First-principles data

Within r²SCAN, TiAl3-type Ni₃Ta is found to have a ρ(300 K) of 9.6 micro-ohm cm.

Within r2SCAN+rVV10, BeTeCl₂ [I4̄m2] (wavelength: 2480, thickness: 10) is found to have a CIELAB yellow-blue coordinate b* of -2, a C*_ab of 2, a flat-surface solar absorptance of 27 %, a visible light transmission (VLT) at 10 nm film thickness of 95 %, a spectral bandwidth of optical hyperbolicity of 1.95 eV and a polarised reflectance contrast ΔR at 2480 nm of 60 points.

SrK₂P₆ [P6/mmm] was studied in r2SCAN+rVV10, where its formation energy per atom equals -0.64 eV per atom.

Within PBE, BiNaF₄ [R3̄m] is found to have a total magnetic moment per atom of 0.00 μB/atom.

Within HSE06, ordered InSe₀.₇₅S₀.₂₅ [R3m] is found to have a calculated band gap of 1.28 eV.

Within r2SCAN+U, MoFeMn₂O₆ [P1] is found to have a total magnetic moment per atom of 0.00 μB/atom.

orthorhombic CaF₂ was studied in r2SCAN+rVV10, where its volume equals 12.1 A^3/atom. Experimentally, CaF2 (Fm-3m) has a volume of 13.58 Å³/atom (diffraction).

Mo₂NbGe [P4₂/mmc] was studied in r²SCAN, where its total magnetic moment per atom equals 0.00 μB/atom.

Within r²SCAN, Au₄Cs [Fmmm] is found to have a volume of 33.4 A^3/atom.

Within the Wannier-Mott model (on r2SCAN's masses and permittivity), γ-CuI [F4̄3m] is found to have an a_exc (Wannier-Mott) of 23.1 Å and an excitonic binding energy E_B from the Mott–Wannier model of 0.054 eV.

Al₄La [I4/mmm] was studied in r²SCAN, where its volume equals 21.2 A^3/atom.

AlCdZr₃ [Cmmm] was studied in r2SCAN with the coupling to phonons, where its γ (r2SCAN) equals 17.55 mJ/(mol K²).

Within r2SCAN+rVV10, PdTe₅Se₃ [P3m1] is found to have a total magnetic moment per atom of 0.00 μB/atom.

Within r²SCAN, TiVMoB2 [Pmc21] is found to have an electron-phonon resistivity at 300 K along the direction of highest conductivity of 6.53 micro-ohm cm, a maximum-to-minimum directional resistivity ratio of 2.43, a phonon-limited resistivity at 77 K from the Ziman formula (r2SCAN) of 0.51 micro-ohm cm, a phonon-limited (1/ρ)(dρ/dT) at T = 300 K from r2SCAN of 0.458 % per K, a τ_Drude (300 K, r2SCAN) of 31.1 fs and a plasma energy ħω_p (r2SCAN) of 3.86 eV.

Cd₈Ag₅Pd₃ [Pmm2] was studied in r²SCAN, where its spectral bandwidth of optical hyperbolicity equals 0.00 eV, its C*_ab equals 27, its lightness index L* equals 88, its color coordinate a* equals 3, its CIELAB yellow-blue coordinate b* equals 27 and its minimum principal-axis plasma energy ħω_p,min equals 7.46 eV.

Within the learned potential PET-MAD, at its own relaxed structure and not DFT's, Rh₃S₂ [R32] is found to have a volume of the structure optimised with an ML potential alone of 15.64 A^3/atom, an energy of formation from structural optimisation using only a machine-learning force field of -0.317 eV per atom and a ML-predicted energy above hull at the ML-relaxed geometry of 152 meV per atom.

WS₄ [C2] was studied in r2SCAN+D4, where its volume equals 20.9 A^3/atom.

Within r2SCAN with spin-orbit coupling, ZnSrSiTe₄ [I222] is found to have a Rashba parameter at the conduction band minimum (r2SCAN) of 0.20 eV Å, a fraction of the CBM spin texture along a single axis (r2SCAN) of 70 %, an overall weight of one spin axis in the CB-edge spin texture with the r2SCAN meta-GGA of 70 % and a valley splitting Δ_v of the valence band edge at the r²SCAN level of 0.000 meV.

Ga₃AsO₆ [P3̄] was studied in PBE0, where its E_g^PBE0 equals 5.73 eV.

Within r2SCAN, with polar phonons by Feynman's polaron, ordered Hg₀.₅Zn₀.₅F₂ [P2/c] is found to have an electron large-polaron effective mass of 0.916 m_e.

Within r²SCAN, Cs2TlIrBr6 [Fm-3m] is found to have a decomposition energy ΔE_d (compound minus competing phases) of 7 meV per atom.

Ca₃NaSbO₆ [R3̄c] was studied in PBEsol, where its mean linear thermal expansion coefficient at 300 K (full QHA, PBEsol) equals 12.6 ppm/°C and its PBEsol thermal expansion mode cancellation ratio −α_neg/α_pos at 300 K equals 0.0 %.

VInSe₂ [P6̄m2] was studied in r2SCAN+rVV10, where its D_calc equals 6.12 g cm⁻³, its atomisation energy per atom equals 3.94 eV per atom and its N(E_F) equals 0.505 per eV per atom.

LiSH [Ama2] was studied in r2SCAN, of the electrons alone, at long wavelengths, where its index of refraction equals 1.725 and its birefringence Δn equals 0.005.

Within r²SCAN, TiPbBa₂O₆ [R3̄m] is found to have a D_calc of 7.34 g cm⁻³, a decomposition energy ΔE_d (compound minus competing phases) of 20 meV per atom and an atomisation energy per atom of 5.50 eV per atom.

GaTeI [P2₁/c] was studied in r2SCAN+D4, where its volume equals 35.6 A^3/atom.

Within PBEsol, Ti2SnAs [P-6m2] is found to have a D_calc of 6.61 g cm⁻³ and a N(E_F) of 0.71 per eV per atom.

TlKO [Pnma] was studied in r²SCAN, where its formation energy per atom equals -1.07 eV per atom.

ordered Zr₀.₅Ti₀.₅O₂ [P2/c] was studied in r²SCAN (remark: without LO-TO splitting), where its ω_max(Γ) equals 781 cm⁻¹. As measured, Zr0.5Ti0.5O2 (alloy, Pbcn) has a highest zone-centre phonon of 799 cm⁻¹ (Raman spectroscopy).

Within Boltzmann equation in PET-MAD, on a structure that the potential relaxed and DFT didn't, LuNaS₂ [R3̄m] (temperature: 300) is found to have a coherence (tunnelling) conductivity normalised to total κ_L at 300 K (BTE, MLIP force constants) of 2 %, a τ_4ph⁻¹/τ_tot⁻¹ for heat-carrying phonons at T = 300 K (machine-learned potential, Boltzmann equation) of 9 % and a Λ_50 at 300 K (phonon BTE, MLIP) of 22.2 nm.

AlB2-type ScB2 [P6/mmm] was studied in r²SCAN, where its r2SCAN electron-phonon resistivity at 300 K in the lowest-resistivity direction equals 8.42 micro-ohm cm, its r2SCAN electrical resistivity anisotropy ratio (max/min) equals 1.11, its phonon-limited resistivity at 77 K from the Ziman formula (r2SCAN) equals 0.22 micro-ohm cm, its phonon-limited TCR at 300 K equals 0.56 % per K, its τ_Drude (300 K, r2SCAN) equals 18.1 fs and its plasma energy ħω_p (r2SCAN) equals 5.57 eV.

Within HSE06, HgTh2N2Te2 [P42/nmc] is found to have a formation energy per atom of -1.45 eV per atom.